Simulation summary

PBEsol gives TiFe5 (F-43m) (at 5 GPa) a lowest optical-branch frequency at the BZ center (negative for an imaginary mode) of 164.8 1/cm.
PBEsol predicts that tetragonal ScHfZnCd (P4mm) has a calculated E_g of 0.00 eV.
MS-PBEl predicts that tetragonal FeAlGe (P4/nmm) has a mean atomic volume of 14.1 Å³/atom.
HSE06 gives orthorhombic ordered GaP₀.₈Sb₀.₂ (Imm2) (cell parameters taken from In₅P₄Sb) a calculated E_g of 0.00 eV.
PBEsol gives hexagonal AgCuAl₂O₄ (P6̄m2) (-2.4% equibiaxial strain in (0001)) a low-frequency dielectric constant of 10.4.
PBEsol predicts that Ti2WPd (Immm) has a calculated E_g of 0.00 eV.
r²SCAN gives orthorhombic ordered Ga₀.₈Al₀.₂P (Imm2) (cell parameters taken from Ga₄AlAs₅) a calculated E_g of 1.62 eV.
r²SCAN gives monoclinic Ag₂Pd₂Ni (P2/m) (remark: doubtful) a bulk elastic modulus of 142 GPa.
r²SCAN gives B6NP5 (P3m1) a calculated E_g of 1.08 eV.
rev-vdW-DF2 predicts that Li3PSe3S (Cm) has a mean atomic volume of 22.2 Å³/atom.
r²SCAN gives SnW4S3Se7 (P3m1) a near-Fermi-level density of states (DOS, window half-width ≈ 0.4 eV) of 0.366 states/eV per atom.
WC gives MgF2 (Pa-3) a calculated direct gap E_g,dir of 6.996 eV. Experimentally, MgF2 (P42/mnm) has a band gap of 12.4 eV (reflectance).
r²SCAN gives Cd5S2Se3 (R3m) a calculated E_g of 1.06 eV.
r²SCAN predicts that orthorhombic HfTaN (Cmmm) (cell parameters taken from HfZrN) has a mean nearest-neighbour (NN) spacing of 2.212 Å and a ⟨d_NN⟩ (Ta site, 3-fold coordination) of 2.272 Å.
r²SCAN predicts that CaCo2SiGe (Fmm2) has a near-Fermi-level density of states (DOS, window half-width ≈ 0.4 eV) of 0.438 states/eV per atom.
PET-OMat-S (machine-learned potential) gives RuPb (Pm-3m) a mean atomic volume of 18.7 Å³/atom.
HSE06 gives monoclinic GaAlS₂Se (Cm) (+0.5% equibiaxial strain in (100)) a calculated E_g of 2.93 eV.
PBEsol gives beta-tungsten diphosphide (+1% equibiaxial strain in (100)) a mean atomic volume of 14.7 Å³/atom. As measured, unstrained WP2 (Cmc21) has a volume of 14.64 Å³/atom (diffraction).
r²SCAN+SOC gives monoclinic KRbLaYTe₄ (P2/m) a mean atomic volume of 38.7 Å³/atom.
MACE-MPA-0+D3(BJ) (machine-learned potential) predicts that HfOHI (R-3m) (remark: without LO-TO splitting) has a top zone-centre optical mode of 1097 1/cm.
HSE06 gives monoclinic ordered Al₀.₆Ga₀.₄Sb₀.₄As₀.₆ (Cm) (+0.5% equibiaxial strain in (001)) a lowest optical-branch frequency at the BZ center (negative for an imaginary mode) of 57.92 1/cm.
HSE06+BSE gives trigonal Zn₃Zr₂TiN₆ (P31m) a BSE refractive index at 589 nm of 3.130.
HSE06 gives tetragonal ScTiS (P4/nmm) a near-Fermi-level density of states (DOS, window half-width ≈ 0.2 eV) of 0.263 states/eV per atom, a spin polarisation near the Fermi level of -33.75 % and a maximum local spin moment of 0.706 μ_B.
PET-MAD-S 1.6 (machine-learned potential) gives trigonal WVC (P3̄m1) a lowest optical-branch frequency at the BZ center (negative for an imaginary mode) of 61.28 1/cm.
HSE06 predicts that tetragonal Mg₂NbZn₃ (P4/mmm) (remark: without LO-TO splitting) has a top zone-centre optical mode of 230 1/cm.
PBEsol gives monoclinic TaAg₂In (P2/m) (remark: without LO-TO splitting) a top zone-centre optical mode of 186 1/cm.
GFN1-xTB (tight binding) predicts that zinc-blende beryllium selenide (+1.6% equibiaxial strain in (110)) has a mean atomic volume of 17.5 Å³/atom.
r²SCAN predicts that monoclinic MoNi (P2₁/m) has a lowest optical-branch frequency at the BZ center (negative for an imaginary mode) of 115.6 1/cm.
MACE-MPA-0 (machine-learned potential) gives tetragonal BaSr₂Zn (P4/mmm) a second-order elastic constant C44 of 10.52 GPa, a Poisson's ratio (Hill) of 0.255, a longitudinal sound velocity v_l (polycrystalline) of 2.943 km s⁻¹, a shear sound speed (polycrystalline) of 1.688 km s⁻¹ and a Debye temperature from elastic constants of 159.1 K.
PBE0 gives rhombohedral mercury(II) hexafluorosilicate (R3̄) a calculated direct gap E_g,dir of 6.348 eV, a G_Hill of 14.07 GPa, an isotropic Young's modulus in the Voigt–Reuss–Hill (VRH) scheme of 34.16 GPa, a second-order elastic constant C11 of 34.95 GPa, a second-order elastic constant C12 of 1.02 GPa and a second-order elastic constant C13 of 18.16 GPa.
MACE-MPA-0 (machine-learned potential) predicts that orthorhombic Mg₃GeO (Imma) (remark: doubtful) has a mean atomic volume of 15.6 Å³/atom.
r²SCAN predicts that LaFeCoP2 (I-4m2) has a second-order elastic constant C33 of 162.2 GPa, a second-order elastic constant C44 of 75.38 GPa, a Poisson's ratio (Hill) of 0.246, a longitudinal sound velocity v_l (polycrystalline) of 6.085 km s⁻¹, a shear sound speed (polycrystalline) of 3.534 km s⁻¹ and a Debye temperature from elastic constants of 465.1 K.